trigonal Hf2TiCN2 [P-3m1], neutral vacant Hf site (VHf), 24-atom host supercell by r2SCAN → average displacement of first-nearest-neighbor atoms away from the defect site 0.098 angstrom, displacement d_max of the most displaced host atom 0.124 angstrom
spinel MgSc2Se4 [Fd-3m], neutral native Se interstitial (Se(i)), 28-atom supercell, referenced to the pure elements by PBEsol → formation energy E_f 0.95 eV
Hf3AuN [Pm-3m] by r2SCAN → bulk elastic modulus 186 GPa
orthorhombic MgAl2O4 [Cmcm], substitutional Te impurity at the Al site (TeAl), substitution level 1/12 by PBEsol → net magnetic moment of the simulation cell (spin only) 1 μ_B
rhombohedral Cd2STe [R3m] by PET-MAD-S 1.6 (machine-learned potential) → volume per atom 30.0 A^3/atom
Rb2N3I [P4/mbm], (100) surface, 9.3 Å film by r2SCAN → conduction band minimum below the vacuum level 0.95 eV
orthorhombic CoNiSi [Pnma] by HSE06 → DOS near EF (about ±0.4 eV) 0.520 states/eV per atom
trigonal FeCo3Ni2 [P3m1], (11-20) facet, 6.1-Å-thick slab by HSE06 → DOS near EF (about ±0.2 eV) 0.232 states/eV per atom, spin polarisation near the Fermi level 12.16 %, largest on-site spin moment 3.358 μ_B
Rh2O3(II)-type Al2O3, substitutional Mo impurity at the Al site (MoAl), x_Mo = 12.5% by LDA (remark: doubtful: differences from other cells or methods may come from unequal k-meshes, smearings or other settings) → largest on-site spin moment 1.503 μ_B
CaBi2O4 [Fdd2], (010) surface, 11.9 Å film by SOGGA → ionisation energy 4.03 eV
rhombohedral Al6C3N2 [R-3m], substitutional Te impurity at the N site (TeN), substitution level 1/8 by r2SCAN → computed energy gap between occupied and unoccupied states 0.000 eV
monoclinic Gd2Si2O7 [P2_1/c], (010) facet, 5.5-Å-thick slab by rigid-ion Morse (force field) → specific surface energy 1.05 J m⁻²
monoclinic AlGa3Si2O10 [Cm] by PBEsol → E_form -2.37 eV per atom
monoclinic Cu2SbTe3 [Cc], (010) facet, 7.3-Å-thick slab by HSE06 → vacuum work function 5.32 eV
monoclinic Na2LaYTe3S [Pm] by PET-OMat-S (machine-learned potential) → bulk elastic modulus 24 GPa
orthorhombic LaAuGaAl2 [Imm2], (100) facet, 6.5-Å-thick slab by HSE06 → computed electronic band gap 0.00 eV
YMn2Si2 [I4/mmm], Mo substituting for Mn, 1 in 10 by rev-vdW-DF2 → DOS near EF (about ±0.4 eV) 0.614 states/eV per atom, spin polarisation near the Fermi level -0.63 %, net magnetic moment of the simulation cell (spin only) 15.02 μ_B, largest on-site spin moment 1.783 μ_B
hexagonal TiO2 [P6_3/mmc] by rigid-ion Morse (force field) → volume per atom 23.3 A^3/atom [observed: TiO2 (P42/mnm): volume 10.38 Å³/atom (diffraction)]
monoclinic CaB2N4H16 [C2/m] by RS-DDH → computed width of the largest electronic gap close to EF 8.934 eV, computed energy gap between occupied and unoccupied states 8.934 eV
monoclinic ZrVS4 [Pc] by HSE03 → net magnetic moment μ 0.17 μ_B/atom
AuCu2 [I4/mmm], (110) surface, 10.8 Å film by HSE06 → computed electronic band gap 0.00 eV
La2Co3CuAs4 [P-4m2], Al substituting for As (site 2 of 3), 12.5% Al by r2SCAN+rVV10 → DOS near EF (about ±0.4 eV) 0.488 states/eV per atom, spin polarisation near the Fermi level -7.40 %, net magnetic moment of the simulation cell (spin only) 2.718 μ_B, largest on-site spin moment 1.677 μ_B
Sr3Mg4Y [P4/mmm], neutral Y vacancy, 32-atom cell by r2SCAN → average displacement of first-nearest-neighbor atoms away from the defect site -0.318 angstrom, displacement d_max of the most displaced host atom 0.330 angstrom
monoclinic In3GaS4Te2 [Cm], neutral native S interstitial (S(i)), 30-atom host supercell by r2SCAN → displacement d_max of the most displaced host atom 1.044 angstrom